When the In2GeSTe2 (110) surface [No. 107] (11.8 Å film) is calculated with DFT (r2SCAN) (remark: doubtful), the vacuum work function is 4.2 eV.
When neutral Rh_Ru (site 3 of 3) in Y2Ru3RhSi4 [No. 115] (30-atom cell, from the pure elements) is calculated with DFT (PBEsol), the formation energy is -0.5 eV.
When titanite-type CaAlSiO4F is calculated with SevenNet-l3i5 (machine-learned potential), the atomic volume is 11 Å^3/atom. In experiments on CaAlSiO4F (C2/c), the volume is 10.75 Å³/atom (diffraction).
When a neutral P vacancy in Sc7P3 [P63mc] (40-atom cell) is calculated with r²SCAN+rVV10, the electronic DOS in a window of about ±0.4 eV centered on the Fermi energy is 0.923 states/eV per atom.
When a sheet of WMoSSe3 [Pm] (1 layer) is calculated with DFT (r2SCAN) (remark: doubtful), the ionisation energy is 5.7 eV.
We ran DFT-LDA on P_Se (site 2 of 2) in ZrSe2 [No. 194] (1 in 24) (remark: doubtful: it includes the strain energy of another functional's geometry) and found that its substitutional energy is 1.4 eV.
When a neutral Bi-on-La antisite in La2Pd2Bi [P4/mbm] (30-atom cell) is calculated with DFT (r2SCAN) (remark: doubtful: the result may have an error that comes from the set-up or the analysis), the average outward displacement of the defect's nearest neighbors is -0.071 Å.
We ran N12 on ZrNiPt7 [No. 42] and found that its net magnetic moment μ is 0.1 μ_B/atom.
We ran DFT (PBEsol) on TiHg2Cd [P4/mmm] and found that its electronic DOS in a window of about ±0.4 eV centered on the Fermi energy is 0.823 states/eV per atom, its spin polarization around the Fermi energy is -2.33 % and its max. atomic spin moment ms is 0.391 Bohr magnetons.
When Mn_Sb (6-fold site) in Sb4Te3 [No. 166] (1 in 28) is calculated with TM (remark: doubtful: the moment doesn't fit the electron count, so bands are partly filled on this k-mesh), the total spin magnetic moment of the cell is 4.495 Bohr magnetons and the max. atomic spin moment ms is 4.211 Bohr magnetons.
We ran HSE06+D3(BJ) on a two-dimensional crystal of HfZrTaS6 [No. 8] (1 layer) and found that its calculated bandgap is 0.0 eV.
When Hf2Se3 [No. 148] is calculated with hybrid DFT (HSE06), the electronic DOS in a window of about ±0.4 eV centered on the Fermi energy is 0.303 states/eV per atom.
When CaMg4Au2 [No. 136] is calculated with hybrid DFT (HSE06), the electronic DOS in a window of about ±0.4 eV centered on the Fermi energy is 0.338 states/eV per atom.
We ran HISS on the IrNi3CuAl5 (110) surface [No. 99] (6.2 Å film) and found that its calculated bandgap is 0.0 eV.
We ran r²SCAN+rVV10 on Ta_Fe in FeGa3 [No. 136] (1 in 8) (remark: doubtful) and found that its total spin magnetic moment of the cell is 1 Bohr magnetons and its max. atomic spin moment ms is 1.257 Bohr magnetons.
We ran HISS on UAs [Fm-3m] and found that its calculated bandgap is 0.0 eV. Experimentally, it has a band gap of 0 eV (a metal, no gap).
When O_F (site 3 of 3) in BaSn2F5I [No. 51] (1 in 20) is calculated with GAM (remark: doubtful: it includes the strain energy of another functional's geometry), the substitutional energy is 3.5 eV.
When the (110) surface of TaNO [I41md] (9.7 Å film) is calculated with hybrid DFT (HSE06), the ionisation energy is 7.0 eV.
We ran hybrid DFT (HSE06) on neutral Cl_i in Rb2PdF2Cl2 [No. 25] (28-atom cell) and found that its calculated maximum bandgap in the neighbourhood of the Fermi energy is 2.764 eV, its calculated HOMO-LUMO gap is 0.520 eV, its total spin magnetic moment of the cell is 1 Bohr magnetons and its max. atomic spin moment ms is 0.623 Bohr magnetons.
We ran PET-OMat-S (machine-learned potential) on CrAg3Se4 [No. 215] and found that its Voigt–Reuss–Hill shear modulus is 6.22 GPa, its Young's modulus (Voigt–Reuss–Hill average) is 16.84 GPa, its second-order elastic constant C11 is 31.73 GPa, its second-order elastic constant C12 is 13.03 GPa, its second-order elastic constant C44 is 4.70 GPa and its Poisson's ratio νH in the Hill approximation is 0.354.
When CsRbPtC2 [No. 156] is calculated with DFT (PBEsol) (remark: doubtful), the hole effective mass (harmonic mean over directions) is 0.346 m_e.
We ran DFT (PBEsol) on L10 NiPt [P4/mmm] and found that its length of lattice vector a is 2.681 Å and its c-axis length is 3.573 Å.
We ran r²SCAN+rVV10 on Sb substituting for Ni in La2NiRuO6 [P21/c] (1 in 4) and found that its total spin magnetic moment of the cell is 11 Bohr magnetons and its max. atomic spin moment ms is 1.654 Bohr magnetons.
When the PrMnSi (100) surface [No. 129] (3.9 Å film) is calculated with v2-sregTM, the electronic DOS in a window of about ±0.2 eV centered on the Fermi energy is 2.194 states/eV per atom, the spin polarization around the Fermi energy is 53.73 % and the max. atomic spin moment ms is 2.860 Bohr magnetons.